Calculated properties

* Ag<sub>2</sub>ZnF<sub>4</sub> in Fd-3m, no. 227: r2SCAN meta-GGA net magnetization 0.0 μB per atom
* bismuth oxytelluride (Bi<sub>2</sub>O<sub>2</sub>Te) in I4/mmm, no. 139, ion: O, by: vacancy, directions: 1: a learned potential (on structures that it relaxed and DFT didn't) MLIP migration energy for vacancy-mediated O diffusion along the most favorable pathway 0.49 eV
* Ta<sub>28</sub>HgTe<sub>4</sub>Se<sub>4</sub> in I4/mmm, no. 139: r2SCAN+rVV10 calculated band gap E<sub>g</sub> 0.0 eV
* Sc<sub>3</sub>Ru<sub>2</sub>Si<sub>3</sub> in Cmcm, no. 63: r2SCAN meta-GGA bulk modulus K 137 GPa
* TlHoSe<sub>2</sub> in R-3m, no. 166, (0001)-oriented surface: HSE06, as a correction to r2SCAN+rVV10 (remark: 4f levels left out) ionization potential from the HSE06 hybrid functional 3.69 eV, EA (HSE06, most stable surface) 2.14 eV
* L21 Ni<sub>2</sub>TaAl: r2SCAN meta-GGA ρ 10.36 g/cm³, signed distance to the hull of all other phases (positive above) 16 meV atom⁻¹, cohesive energy 5.66 eV/atom, total density of states (TDOS) at E<sub>F</sub> 0.51 per eV per atom
* CaLaMgFeO<sub>6</sub> in Pc, no. 7: r2SCAN+rVV10 highest magnetic moment on any atom 2.35 μ_B, μ_0M_s 0.00 T, min(E<sub>non</sub>-FM) − E<sub>FM</sub> -11 meV per magnetic atom
* BaSnTe<sub>2</sub> in R-3m, no. 166: r2SCAN+rVV10 ρ 5.64 g/cm³, signed distance to the hull of all other phases (positive above) 73 meV atom⁻¹, cohesive energy 3.80 eV/atom
* LiCu<sub>2</sub>SbO<sub>4</sub> in C2/c, no. 15, (22-3)-oriented surface: r2SCAN meta-GGA surface formation energy 0.6 J/m^2
* lithium gallium nitride (Li<sub>3</sub>GaN<sub>2</sub>) in Ia-3, no. 206: HSE06 hybrid DFT calculated smallest valence-to-conduction band separation at the same k-point 3.75 eV; vs observed: band gap = 4.15 eV (cubic)
* KAg<sub>3</sub>Ru<sub>2</sub>(SO<sub>4</sub>)<sub>6</sub> in P-1, no. 2: r2SCAN meta-GGA cell volume per atom 14 Å^3/atom
* CeGdO<sub>3</sub>F in Cmme, no. 67: r2SCAN meta-GGA highest magnetic moment on any atom 6.86 μ_B, μ_0M_s 0.00 T, min(E<sub>non</sub>-FM) − E<sub>FM</sub> -1 meV per magnetic atom
* In<sub>9</sub>RhTe<sub>8</sub> in R-3, no. 148: r2SCAN+rVV10 cell volume per atom 28 Å^3/atom
* MgBe<sub>10</sub>C<sub>4</sub>N<sub>2</sub> in R-3m, no. 166: r2SCANh net magnetization 0.0 μB per atom
* Ba<sub>3</sub>Si<sub>2</sub>O<sub>7</sub> in P6<sub>3</sub>/mmc, no. 194: r2SCAN meta-GGA ρ 4.84 g/cm³, signed distance to the hull of all other phases (positive above) 59 meV atom⁻¹, cohesive energy 6.14 eV/atom
* Cr<sub>2</sub>CoB<sub>2</sub> in Immm, no. 71: r2SCAN meta-GGA formation enthalpy -0.3 eV/atom
* Sc<sub>6</sub>(CN<sub>2</sub>)<sub>3</sub>N<sub>4</sub> in C2/m, no. 12, He at an interstitial site: r2SCAN meta-GGA binding energy of an extra helium atom to the host lattice -0.52 eV, partial atomic volume of a single added He atom 2.9 Å^3, change in the cell's net magnetic moment due to a single helium interstitial 0.00 μ_B
* YAu<sub>2</sub> in I4/mmm, no. 139, (110)-oriented surface: r2SCAN meta-GGA workfunction 3.8 eV
* SrNiO2 in Pnma: r2SCAN meta-GGA shear modulus 32 GPa, Young's modulus E 80 GPa
* dimolybdenum carbide (Mo<sub>2</sub>C) in Pnnm, no. 58, (210)-oriented surface: r2SCAN meta-GGA surface formation energy 2.8 J/m^2
* Ag<sub>3</sub>TaTe<sub>3</sub>Se in R3m, no. 160: r2SCAN meta-GGA formation enthalpy -0.3 eV/atom
* Ti<sub>4</sub>NiAg<sub>2</sub> in I4/mmm, no. 139: r2SCAN meta-GGA ρ 6.89 g/cm³, cohesive energy 4.31 eV/atom, total density of states (TDOS) at E<sub>F</sub> 0.577 per eV per atom
* Cd<sub>7</sub>TlP<sub>16</sub> in P1, no. 1: r2SCANh cell volume per atom 24 Å^3/atom
* gold(I) iodide (AuI) in Cmcm, no. 63: HSE06+D3 cell volume per atom 31 Å^3/atom; vs observed: AuI (P42/ncm): volume = 32.48 Å³/atom (diffraction)
* MgZnSn<sub>2</sub>As<sub>4</sub> in I-4, no. 82, (121)-oriented surface: r2SCAN+rVV10 surface formation energy 0.8 J/m^2
* Ga<sub>3</sub>SbBr<sub>6</sub> in P2<sub>1</sub>, no. 4: r2SCAN+rVV10 cell volume per atom 33 Å^3/atom
* Sc<sub>18</sub>Hf<sub>4</sub>Zn<sub>41</sub> in P3, no. 143, compare: mixture: RPBE against the same mixture relaxed again RPBE reaction energy for formation from the competing phases 24 meV atom⁻¹
* Bi23MoAs8Se24 in Cm: r2SCAN+rVV10 (remark: the magnetic order is undecided) highest magnetic moment on any atom 2.01 μ_B, μ_0M_s 0.02 T, min(E<sub>non</sub>-FM) − E<sub>FM</sub> 0.0 meV per magnetic atom
* sodium orthovanadate (Na<sub>3</sub>VO<sub>4</sub>) in Imma, no. 74: r2SCAN meta-GGA calculated smallest valence-to-conduction band separation at the same k-point 4.31 eV
* Ca<sub>2</sub>Y<sub>2</sub>CuAu<sub>3</sub>Si<sub>4</sub> in P-3m1, no. 164, (0001)-oriented surface: r2SCAN meta-GGA surface formation energy 1.1 J/m^2
* Ca<sub>4</sub>LaIr<sub>2</sub>ICl in I4/mcm, no. 140: r2SCAN meta-GGA signed distance to the hull of all other phases (positive above) 75 meV atom⁻¹
* Ti<sub>2</sub>Cu<sub>2</sub>GeSi in I4mm, no. 107: r2SCAN meta-GGA ρ 6.36 g/cm³, signed distance to the hull of all other phases (positive above) 5 meV atom⁻¹, cohesive energy 4.81 eV/atom, total density of states (TDOS) at E<sub>F</sub> 0.32 per eV per atom